| Formula | Space group | Functional | Result | experiment |
|---|---|---|---|---|
| Co4HfZrSi4 | C2/m | SevenNet-0 (machine-learned potential) | volume per atom 13.5 Å^3/atom | - |
| double perovskite Ba2ScTaO6 | Fm-3m | HSEsol | computed Eg 4.57 eV | band gap = 4.66 eV (powder, diffuse reflectance) |